revTPSS run on 1T-PtS2 (remark: it relaxed far from the starting structure) finished: a-axis lattice constant = 3.535 Å, lattice constant c = 6.997 Å [measured: a = 3.543, c = 5.039 Å (Cd(OH)2 type, 293 K, X-ray powder diffraction)]
r2SCAN+D4 run on rhombohedral Sb2Te3 (space group R-3m) (remark: the highest of several in any direction) finished: Γ-point LO phonon wavenumber = 164 1/cm
r2SCAN+D4 run on trigonal Ca(OH)2 (space group P-3m1, trigonal) (remark: the highest of several in any direction) finished: Γ-point LO phonon wavenumber = 3815 1/cm
r2SCAN with spin-orbit coupling run on Ba2ZrS4 (space group I4/mmm), on the r2SCAN+rVV10 structure finished: theoretical E_gap = 0.90 eV
HSEsol run on tetragonal RuIn3 (space group P42/mnm, tetragonal) finished: theoretical E_gap = 0.50 eV
HSEsol run on NaBa4Sb3O12 (space group Im-3m) (remark: of the electrons alone, at long wavelengths) finished: real part of the refractive index = 1.95, Δn = 0.000
BEEF-vdW run on cubic Eu3S4 (space group I-43d, cubic) finished: enthalpy of formation = -1.92 eV atom⁻¹
revTPSS run on m-HfO2 finished: enthalpy of formation = -3.53 eV atom⁻¹ [measured: formation enthalpy = -1144.7 kJ/mol (monoclinic, 298 K)]
RPBE run on alpha-VIr finished: magnetic moment per atom = 0.00 μB per atom
B3LYP run on beta-CdP2 (space group P43212) finished: theoretical minimum direct energy gap = 2.72 eV [measured: band gap = 2.06 eV (single crystal, 300 K)]
PET-OMat, harmonic, on a structure that the potential relaxed and DFT didn't run on NiO (space group Fm-3m) (remark: without LO-TO splitting) finished: maximum zone-center phonon frequency (no LO-TO splitting) = 329 1/cm [measured: highest zone-centre phonon = 399 cm⁻¹ (at room temperature, by infrared reflectivity, on a single crystal)]
optB86b-vdW run on cubic PrFe4P12 (space group Im-3, cubic) finished: elastic stiffness c33 = 333 GPa, elastic stiffness c44 = 115 GPa, elastic stiffness c66 = 115 GPa
HSE06+D3 run on cubic Ba2YTaO6 (space group Fm-3m, cubic) finished: theoretical E_gap = 5.05 eV [measured: band gap = 4.6 eV (powder, diffuse reflectance)]
HSE06+D3 run on wurtzite CdS finished: high-frequency dielectric constant = 5.09 [measured: electronic permittivity = 5.26]
AM05 run on monoclinic Cs2Hg3I8 (space group Cm, monoclinic) (remark: it relaxed far from the starting structure) finished: enthalpy of formation = -0.72 eV atom⁻¹
vdW-DF3-opt2 run on cubic Co2FeSi (space group Fm-3m, cubic) finished: magnetic moment per atom = 1.34 μB per atom [measured: saturation moment per atom = 1.477 μB (L2_1, 10.2 K)]
r2SCANh run on Mo finished: magnetic moment per atom = 0.00 μB per atom
HSE06 hybrid DFT run on orthorhombic perovskite NdScO3 finished: incompressibility = 174 GPa
rev-vdW-DF2 run on rock-salt BaSe (space group Fm-3m, cubic) finished: enthalpy of formation = -2.13 eV atom⁻¹ [measured: formation enthalpy = -89 kcal/mol, or -1.93 eV/atom (298.15 K)]
rev-vdW-DF2 run on rhombohedral NaBO2 (space group R-3c, rhombohedral) finished: a-axis lattice constant = 11.942 Å, lattice constant c = 6.357 Å [measured: a = 11.93, c = 6.46 Å]
vdW-DF3-opt2 run on galena (PbS) (space group Fm-3m, cubic) finished: elastic stiffness c33 = 143 GPa, elastic stiffness c44 = 19.2 GPa, elastic stiffness c66 = 19.2 GPa [measured: C44 = 25 GPa (galena, single crystal, 298 K)]
r2SCAN+rVV10 run on skutterudite RhSb3 finished: incompressibility = 102 GPa [measured: bulk modulus = 95 GPa (skutterudite)]
B3LYP run on LBO (LiB3O5) finished: enthalpy of formation = -2.65 eV atom⁻¹ [measured: formation enthalpy = -1113.7 kcal/mol for Li2B6O10 (polycrystal, 298 K, solution calorimetry)]
r2SCAN meta-GGA run on orthorhombic Bi2I4O13 (space group P212121, orthorhombic) finished: a-axis lattice constant = 5.763 Å, b = 12.386 Å, lattice constant c = 16.952 Å [measured: a = 5.683, b = 12.394, c = 16.849 Å (163 K, diffraction, on the paper's own axes)]
HSE06+D3 run on KEuPSe4 (space group P21/m) (remark: in its own antiferromagnetic order) finished: magnetic moment per atom = 0.00 μB per atom
PBE+D3 run on half-Heusler HfNiSn (space group F-43m, cubic) finished: a-axis lattice constant = 6.062 Å [measured: a = 6.08 Å (half-Heusler, synchrotron powder XRD)]
B3LYP run on cubic ZnS finished: εs = 8.9 [measured: static permittivity = 8.37 (cubic, single crystal, 298 K)]
vdW-DF-cx run on orthorhombic CrOCl (space group Pmmn, orthorhombic) finished: theoretical E_gap = 1.18 eV [measured: band gap = 2.8 eV (bulk)]
LAK run on SrCd2Sb2 (space group P-3m1) finished: theoretical E_gap = 0.35 eV
GGA-PBE run on tetragonal ZrO2 (space group P42/nmc, tetragonal) (remark: of the electrons alone, at long wavelengths) finished: real part of the refractive index = 2.34, Δn = 0.159 [measured: ZrO2 (baddeleyite, P21/c): size of the birefringence = 0.07 (single crystal, at 589 nm); ZrO2 (tetragonal, P42/nmc): refractive index = 2.05 (film, visible region, approximate)]
MS2 run on CsNO3 (space group P31) finished: enthalpy of formation = -0.99 eV atom⁻¹ [measured: formation enthalpy = -118.11 kcal/mol, or -1.0244 eV/atom (298 K)]
GGA-PBEsol run on cubic CdIn2S4 (space group Fd-3m, cubic) finished: V/N = 22.8 Å³ per atom [measured: volume = 22.48 Å³/atom (diffraction)]